[DFT (PBE)] Al4Sb3As in R3m: stiffness matrix element C13 = 26.24 GPa, stiffness matrix element C33 = 106.8 GPa, stiffness matrix element C44 = 28.12 GPa, ν (Hill average) = 0.249, theoretical Vickers hardness (Hv, empirical model) = 4.769 GPa, isotropic aggregate VP = 4.875 km/s
[DFT (PBE)] LaAl2Ge2 in P-3m1, No. 164, -2% uniaxial deformation along [0001]: mean density of states in a window of roughly ±0.2 eV centred on EF = 0.342 states/eV per atom, total energy per atom referenced to zero strain = 2.375 meV per atom, uniaxial normal stress (compression negative) = -1.703 GPa
[PET-OMAD-S (machine-learned potential)] LiCu2Zn in Fm-3m, No. 225: Hill-averaged shear modulus GH = 22.86 GPa, Young's modulus E in the Hill approximation = 63.35 GPa, stiffness matrix element C11 = 94.03 GPa, stiffness matrix element C12 = 91.56 GPa, stiffness matrix element C44 = 70.35 GPa, ν (Hill average) = 0.386
[DFT (PBEsol)] vacancy-ordered double perovskite Rb2PtCl6 in Fm-3m, No. 225: ν (Hill average) = 0.260, isotropic aggregate VP = 2.468 km/s, polycrystalline transverse sound velocity = 1.405 km/s, Debye temperature (elastic) = 155.2 K
[GW (G₀W₀@PBE)] B3 AlAs, at p = 2 GPa: theoretical energy gap = 1.99 eV; vs observed: AlAs (zincblende, F-43m) at ambient pressure: band gap 2.15 eV (298 K)
[PET-OMAD-S (machine-learned potential)] B3 BeSe: bulk modulus K = 76 GPa; vs observed: bulk modulus 92 GPa (zincblende)
[PET-OMat-S (machine-learned potential)] CdInAlO4 in R3m, No. 160 (remark: without LO-TO splitting): maximum zone-center phonon frequency (no LO-TO splitting) = 653 1/cm
[r2SCAN meta-GGA] body-centered cubic Mo: ρ(300 K) = 5.4 micro-ohm cm; vs observed: resistivity 5.3 μΩ cm (295 K, bulk pure metal)
[HSE06@PBE] rock-salt NaBr in Fm-3m, No. 225, (111)-plane biaxial strain: +1%: theoretical smallest direct gap = 5.220 eV; vs observed: unstrained NaBr (NaCl structure, Fm-3m): band gap 7.5 eV
[PET-OMat-S (machine-learned potential)] AlB2-type TiB2 in P6/mmm, -1% biaxial strain in the (0001) plane: wavenumber of the lowest-lying optical phonon at the Brillouin zone centre (negative if imaginary) = 509.1 1/cm
[PET-OMAD-S (machine-learned potential)] AlNi in R-3m, No. 166: stiffness matrix element C44 = 57.10 GPa, ν (Hill average) = 0.307, isotropic aggregate VP = 6.123 km/s, polycrystalline transverse sound velocity = 3.233 km/s, Debye temperature (elastic) = 467.1 K; vs observed: AlNi (Pm-3m): Poisson's ratio 0.318 (ultrasonic pulse-echo)
[DFT (PBEsol)] wurtzite GeC in P63mc, at 3 GPa: harmonic mean of the directional hole effective masses = 0.465 m₀
[r2SCAN meta-GGA] blue gold (AuIn2): mean density of states in a window of roughly ±0.2 eV centred on EF = 0.335 states/eV per atom, average Fermi velocity = 11.89 10⁵ m/s, unscreened plasma energy averaged over polarisation directions = 7.556 eV, ρ × λ (directional average) = 11.12 10⁻¹⁶ Ω m²
[SevenNet-l3i5+D3(BJ) (machine-learned potential)] ordered Sc0.25Ga0.25Al0.5N in P4mm, No. 99: Hill-averaged shear modulus GH = 139.2 GPa, Young's modulus E in the Hill approximation = 346.6 GPa, stiffness matrix element C11 = 440.2 GPa, stiffness matrix element C12 = 59.00 GPa, stiffness matrix element C13 = 167.2 GPa, stiffness matrix element C33 = 372.0 GPa
[DFT (PBEsol)] L12 YPt3 in Pm-3m (remark: without LO-TO splitting): maximum zone-center phonon frequency (no LO-TO splitting) = 204 1/cm
[HSE06 hybrid DFT] half-Heusler ScPdSb: theoretical smallest direct gap = 1.506 eV